First-principles data

Calculations on tetragonal ZnCdTe2 in P-4m2, tetragonal (+3% uniaxial strain parallel to [110]) with DFT (r2SCAN) yield a unit-cell parameter a of 4.506 angstrom, a c of 12.63 angstrom, a volumetric mass density of 5.613 g/cm³, an average nearest-neighbor distance ⟨dNN⟩ of 2.733 angstrom, a shortest Cd–neighbor distance in the first coordination shell of 2.822 angstrom and a maximum distance from Cd to its first-shell neighbors of 2.827 angstrom. Calculations on monoclinic SnSi7C2 in Cm, monoclinic (-1.6% isotropic strain within the (001) plane) with DFT (r2SCAN) yield a maximum distance from Si to its first-shell neighbors of 2.533 angstrom and an εzz (z normal to the (001) plane) of 0.923 %. Calculations on orthorhombic Li2SnO3 in Cmc2_1, orthorhombic with DFT (r2SCAN) yield a heat of formation of -1.97 eV atom⁻¹. Calculations on tetragonal MgY3Ga2 in P4/mmm, tetragonal with DFT (PBEsol) yield a heat of formation of -0.46 eV atom⁻¹. Calculations on Pb3CdSeTe3 in Cm (at 6 GPa) with hybrid DFT (HSE06) yield a unit-cell parameter a of 14.26 angstrom, a lattice parameter b of 4.320 angstrom, a c of 7.489 angstrom, a volumetric mass density of 8.728 g/cm³, an average nearest-neighbor distance ⟨dNN⟩ of 2.959 angstrom and a shortest Cd–neighbor distance in the first coordination shell of 2.841 angstrom. With BEEF-vdW, we obtain for tetragonal ZrWGe in I4/mmm, tetragonal a computed Eg of 0.00 eV. Calculations on Au3InBi in P3m1 (+1% biaxial strain in the (0001) plane) with DFT (r2SCAN) yield a computed Eg of 0.00 eV. With DFT (r2SCAN), we obtain for Mn2B2Al MAB phase in Cmmm a magnetic moment per atom of 0.18 μB per atom. Calculations on Pd2NiSn4 in R-3m (+4.5% uniaxial strain along [1-100], other dimensions held) with HISS yield a near-Fermi-level density of states (DOS, window half-width ≈ 0.2 eV) of 0.286 states/eV per atom, an elastic strain energy of 17.56 meV atom⁻¹ and a σ_uniaxial (tensile > 0) of 5.984 GPa. With DFT (PBEsol), we obtain for tetragonal Mg2Ti2Ir2InAl in P-4m2, tetragonal (+0.5% isotropic strain within the (001) plane) (remark: doubtful) a me* of 0.99 mₑ. When C7H13Cl2N (P212121) is measured, the volume is 9.96 Å³/atom (293 K, diffraction). Calculations on orthorhombic C7H13Cl2N in P2_12_12_1, orthorhombic with rVV10 yield a cell volume per atom of 9.1 Å3/atom. Calculations on RbCrTe2O8 in P-3 with LC-ωPBE yield a magnetic moment per atom of 0.25 μB per atom. Calculations on MgCd3SeTe3 in R3m with evGW0@r2SCAN yield a computed smallest direct gap of 1.999 eV. With r2SCAN+D3(BJ), we obtain for Ca2Al2Se3Te2 in P-3m1 a heat of formation of -1.42 eV atom⁻¹. With SevenNet-0 (machine-learned potential), we obtain for Ag2Zn5Al in I4/mmm (started as I4/mmm) a heat of formation of -0.06 eV atom⁻¹. Calculations on tetragonal CrPt2Cd in P4/mmm, tetragonal with DFT (PBEsol) yield a heat of formation of -0.28 eV atom⁻¹. Calculations on cubic Cd3PbTe4 in P-43m, cubic with DFT (r2SCAN) yield a cell volume per atom of 38.4 Å3/atom. Calculations on C11H12FIN4O3 in P1 (at 0.5 GPa) with rVV10 yield a hole effective mass mh* harmonically averaged over directions of 2.171 mₑ. Calculations on tetragonal Cs5AuO2Te in P4/mmm, tetragonal with SevenNet-l3i5 (machine-learned potential) (remark: without LO-TO splitting) yield a highest phonon wavenumber at q = 0 (without LO–TO splitting) of 521 cm^-1. Calculations on La3Pd4Cu4 in Immm with DFT (PBEsol) yield a ΘD (elastic) of 221.9 K. With hybrid DFT (HSE06), we obtain for cubic Nb7Ge in Pm-3, cubic a heat of formation of -0.21 eV atom⁻¹. With SevenNet-l3i5 (machine-learned potential), we obtain for Mn5Ni in Pmmm (remark: without LO-TO splitting) a highest phonon wavenumber at q = 0 (without LO–TO splitting) of 374 cm^-1. Calculations on tetragonal AgCu2AsSe4 in P-42m, tetragonal with DFT (PBEsol) yield a near-Fermi-level density of states (DOS, window half-width ≈ 0.2 eV) of 0.644 states/eV per atom. With r2SCAN+D3(BJ), we obtain for VPt3Se4Te4 in P3m1 (no spin) a computed Eg of 0.00 eV.